DFT results

Task: estimate the r²SCAN+rVV10 result for orthorhombic Al₅Ag₇Ca in Imm2.
Answer: volume 17.4 Å³ per atom

Task: estimate the DFT-r2SCAN result for orthorhombic CuCa₂N in Cmcm.
Answer: volume 19.1 Å³ per atom

Q: What does DFT-r2SCAN give for tetragonal Al₂Zn₉Ca in I4₁/amd?
A: The volume is 16.0 Å³ per atom.

Q: What does r²SCAN+rVV10 give for Ag3PSe4 in I-42m?
A: The volume is 24.7 Å³ per atom.

Task: estimate the DFT-r2SCAN result for Fe2Co in Cmcm.
Answer: volume 11.5 Å³ per atom

Q: What does r²SCAN+rVV10 give for hexagonal Cs₂S₂O₆ in P6₃mc?
A: The volume is 19.2 Å³ per atom.
In experiments on it, the volume is 20.19 Å³/atom (diffraction).

Q: What does DFT-r2SCAN give for monoclinic Be₂B₂O₅ in C2?
A: The volume is 7.1 Å³ per atom.

Task: estimate the r²SCAN+U+rVV10 result for bunsenite (NiO).
Answer: volume 9.1 Å³ per atom
In experiments on it, the volume is 9.08 Å³/atom (diffraction).

Task: estimate the DFT-r2SCAN result for TaB in Cmcm.
Answer: volume 11.2 Å³ per atom
In experiments on TaB (Cmcm), the volume is 11.21 Å³/atom (diffraction).

Q: What does DFT-HSE06 give for monoclinic AlCuAs₄ in Pc?
A: The volume is 22.8 Å³ per atom.

Task: estimate the DFT-r2SCAN result for Ni3PtZn4 in Pmmm.
Answer: volume 12.3 Å³ per atom

Task: estimate the r²SCAN+rVV10 result for TiSeI in P21/c (no spin).
Answer: volume 26.5 Å³ per atom

Q: What does DFT-r2SCAN give for triclinic B₂P₂O₇F₂ in P1?
A: The volume is 11.1 Å³ per atom.

Q: What does DFT-r2SCAN give for trigonal Zr₅KN₆ in P-3m1?
A: The volume is 13.1 Å³ per atom.

Task: estimate the r²SCAN+U result for monoclinic Mo₂Ni₃O₆ in C2/m.
Answer: volume 10.7 Å³ per atom

Q: What does DFT-r2SCAN give for trigonal Sc₄CaB₄ON₂ in P3m1?
A: The volume is 11.1 Å³ per atom.